* ordered Hg0.5Zn0.5Se0.5Te0.5(11-20) slab (#156), d_slab = 8.6 Å: PBE electron affinity 4.25 eV
* SnGeSi(100) slab (#12), slab thickness 18.7 Å, H-passivated: PBE electron affinity 3.95 eV
* GaAlS3 (C2/m), (001) surface, 20.6 Å film: PBE electron affinity 5.16 eV
* zinc-blende AlN(110) slab, d_slab = 9.3 Å: PBEsol electron affinity 3.14 eV [expt.: AlN (phase not stated): electron affinity 1.9 eV (clean surface, approximate)]
* In2GaAs3(11-20) slab (#156), d_slab = 6.3 Å: LDA electron affinity 4.71 eV
* AlB3N4(11-20) slab (#156), d_slab = 4.1 Å: HSE06 electron affinity 3.10 eV
* α-GeSe (#62), two-dimensional structure, 3L: r2SCAN+rVV10 electron affinity 3.65 eV [expt.: GeSe (Pnma): electron affinity 4.27 eV (ionisation energy less the band gap)]
* BeMgO2 (P3m1), (11-20) surface, 9.1 Å film: LDA electron affinity 2.19 eV